Calculated properties

When Ba$_2$GdNbO$_6$ (I4/m, no. 87) is calculated with DFT-r2SCAN, the V/N is 15.4 Å³/atom. In experiments on Ba2GdNbO6 (I4/m), the volume is 15.33 Å³/atom (diffraction).

When GaAsO$_4$ (Cmmm, no. 65) is calculated with DFT-r2SCAN, the V/N is 9.5 Å³/atom. When GaAsO4 (P3121) is measured, the volume is 13.63 Å³/atom (293 K, diffraction).

We ran DFT-r2SCAN on AlRh$_2$V$_3$O$_{12}$ (C2/m, no. 12) and found that its V/N is 11.6 Å³/atom.

When CaPtSi3 (I4mm) is calculated with DFT-r2SCAN, the V/N is 17.6 Å³/atom.

We ran r2SCAN+rVV10 on Rb$_2$BeS$_2$ (Ibam, no. 72) and found that its V/N is 25.5 Å³/atom.

We ran DFT-r2SCAN on Li$_6$Al$_2$TiO$_8$ (P-1, no. 2) and found that its V/N is 10.2 Å³/atom.

We ran DFT-r2SCAN on Tb$_5$Ni$_2$In (P2$_1$2$_1$2$_1$, no. 19) and found that its V/N is 24.7 Å³/atom.

When KTlBr$_2$ (R-3m, no. 166) is calculated with r2SCAN+rVV10, the V/N is 35.6 Å³/atom.

We ran r2SCAN+rVV10 on Ca$_3$Mg$_5$Cu$_2$P$_6$ (P3m1, no. 156) and found that its V/N is 19.4 Å³/atom.

When InSbO4 (I41md) is calculated with DFT-r2SCAN, the V/N is 12.3 Å³/atom.

We ran r2SCAN+rVV10 on CaThIr (Cmcm, no. 63) and found that its V/N is 29.7 Å³/atom.

When UTaO$_5$F (P-1, no. 2) is calculated with DFT-r2SCAN, the V/N is 15.1 Å³/atom.